Within r²SCAN+rVV10, a neutral W-site vacancy (next to 2 Mo and 6 Ta) in Ta5W6Mo intermetallic (#71) (24-atom cell) is found to have an electronic density of states near the Fermi level (within about 0.4 eV) of 0.719 states/eV per atom.

Cd substituting for Pt (site 1 of 2) in D024 TiPt3 (#194) (1 in 24) was studied in HSE06, where its electronic density of states near the Fermi level (within about 0.4 eV) equals 0.333 states/eV per atom.

Cd substituting for Cu (next to 8 In and 2 Ni) in NiAgCu2In8 (C222) (1 in 6) was studied in HSE06, where its electronic density of states near the Fermi level (within about 0.4 eV) equals 0.324 states/eV per atom.

Zn substituting for Fe (next to 4 B, 6 Co, 4 Fe and 1 Ni) in Fe3Co4NiB4 (iron cobalt nickel boride) (#38) (1 in 9) was studied in HSE03, where its electronic density of states near the Fermi level (within about 0.4 eV) equals 0.320 states/eV per atom, its spin polarization near the Fermi level equals -26.70 %, its total spin moment m_s of the cell equals 39.95 μB and its maximum spin magnetic moment on a single atom equals 2.974 μB.

A substitutional Nb dopant in α-Sn (1 in 32) was studied in HSE12s, where its electronic density of states near the Fermi level (within about 0.4 eV) equals 0.214 states/eV per atom.

When Fe3Ga (Fm-3m) is measured, the ordered moment is 1.7 μB (for Fe). L12 Fe3Ga was studied in PBEsol, where its electronic density of states near the Fermi level (within about 0.4 eV) equals 0.686 states/eV per atom, its spin polarization near the Fermi level equals -12.81 % and its maximum spin magnetic moment on a single atom equals 2.340 μB.

Within TM, ScPd5Ge2 (scandium palladium germanide) (#71) is found to have an electronic density of states near the Fermi level (within about 0.4 eV) of 0.456 states/eV per atom.

Au substituting for Zn (14-fold site) in PdNiZn5 (P4/mmm) (1 in 20) was studied in HSE12s, where its electronic density of states near the Fermi level (within about 0.4 eV) equals 0.288 states/eV per atom.

Within vdW-DF2, Mo substituting for Ti in TiIr4Zn2Ga intermetallic (#123) (1 in 4) is found to have an electronic density of states near the Fermi level (within about 0.4 eV) of 0.360 states/eV per atom.

Sb substituting for S (site 1 of 3) in Pt3TeS3Se2 (#156) (1 in 12) was studied in r²SCAN+D3(BJ), where its electronic density of states near the Fermi level (within about 0.4 eV) equals 0.211 states/eV per atom.

Within mBEEF, BaMgAu intermetallic (#189) is found to have an electronic density of states near the Fermi level (within about 0.4 eV) of 0.667 states/eV per atom.

Within HISS, HfTi3C2 (P63/mmc) is found to have an electronic density of states near the Fermi level (within about 0.4 eV) of 0.396 states/eV per atom.

RhPtGe2 (rhodium platinum germanide) (#31) was studied in LDA, where its electronic density of states near the Fermi level (within about 0.4 eV) equals 0.254 states/eV per atom.

Mo substituting for Ir in IrAl3 intermetallic (#194) (12.5% Mo) was studied in TM, where its electronic density of states near the Fermi level (within about 0.4 eV) equals 0.211 states/eV per atom.

A neutral Fe-on-Mn antisite (next to 12 Mn) in Mn7Fe intermetallic (#225) (32-atom cell) was studied in PBEsol, where its electronic density of states near the Fermi level (within about 0.4 eV) equals 1.404 states/eV per atom, its spin polarization near the Fermi level equals -5.32 % and its maximum spin magnetic moment on a single atom equals 1.141 μB.

A neutral W-site vacancy (next to 8 W) in TiTa2W5 intermetallic (#139) (32-atom cell) was studied in r²SCAN+SOC, where its electronic density of states near the Fermi level (within about 0.4 eV) equals 0.860 states/eV per atom.

Within PBEsol, C substituting for P (8-fold site) in La2Cu2P3 (lanthanum copper phosphide) (#2) (1 in 12) is found to have an electronic density of states near the Fermi level (within about 0.4 eV) of 0.309 states/eV per atom.

A neutral Pt vacancy in MgPt3 (Pm-3m) (32-atom cell) was studied in mBEEF, where its electronic density of states near the Fermi level (within about 0.4 eV) equals 0.740 states/eV per atom.

rocksalt GaTe was studied in SG4 (remark: doubtful), where its electronic density of states near the Fermi level (within about 0.4 eV) equals 0.465 states/eV per atom.

Within r²SCAN, In5N2PAs2 (#44) is found to have an electronic density of states near the Fermi level (within about 0.4 eV) of 0.033 states/eV per atom.

A neutral Mo-site vacancy (site 1 of 4) in TaMo3 intermetallic (#123) (32-atom cell) was studied in r²SCAN, where its electronic density of states near the Fermi level (within about 0.4 eV) equals 0.600 states/eV per atom.

Nb2CN (#36) was studied in r²SCAN-L, where its electronic density of states near the Fermi level (within about 0.4 eV) equals 0.542 states/eV per atom.

Within r²SCAN+SOC, Br substituting for B in AlB2-type HfB2 (1 in 16) (remark: doubtful: the cell, or its vacuum, may be too small for this result) is found to have an electronic density of states near the Fermi level (within about 0.4 eV) of 0.181 states/eV per atom.

PdCu2In intermetallic (#123) was studied in HSE06, where its electronic density of states near the Fermi level (within about 0.4 eV) equals 0.289 states/eV per atom.

MgRh4Al3 intermetallic (#123) was studied in HSE06, where its electronic density of states near the Fermi level (within about 0.4 eV) equals 0.139 states/eV per atom.

Within r²SCAN, In substituting for Al (site 2 of 3) in Ti2Cu3Al3 intermetallic (#47) (1 in 12) is found to have an electronic density of states near the Fermi level (within about 0.4 eV) of 0.693 states/eV per atom.

Within AM05, V15Co intermetallic (#65) is found to have an electronic density of states near the Fermi level (within about 0.4 eV) of 1.465 states/eV per atom.

Within r²SCAN, ZrCu4Al8 intermetallic (#71) is found to have an electronic density of states near the Fermi level (within about 0.4 eV) of 0.307 states/eV per atom.

Within HISS, a neutral Co-on-Pd antisite in Sc4Rh2CoPd intermetallic (#166) (32-atom cell) (remark: doubtful: the cells may be in different spin or electronic states, so their differences needn't come from the stated change) is found to have an electronic density of states near the Fermi level (within about 0.4 eV) of 0.286 states/eV per atom and a total spin moment m_s of the cell of 3.731 μB.

Zr2SeS (#74) was studied in LDA, where its electronic density of states near the Fermi level (within about 0.4 eV) equals 0.651 states/eV per atom.

Ta5WAl2C4 (P-3m1) was studied in HSE12, where its electronic density of states near the Fermi level (within about 0.4 eV) equals 0.230 states/eV per atom.

Within LDA, BaPdPb3 intermetallic (#42) is found to have an electronic density of states near the Fermi level (within about 0.4 eV) of 0.395 states/eV per atom.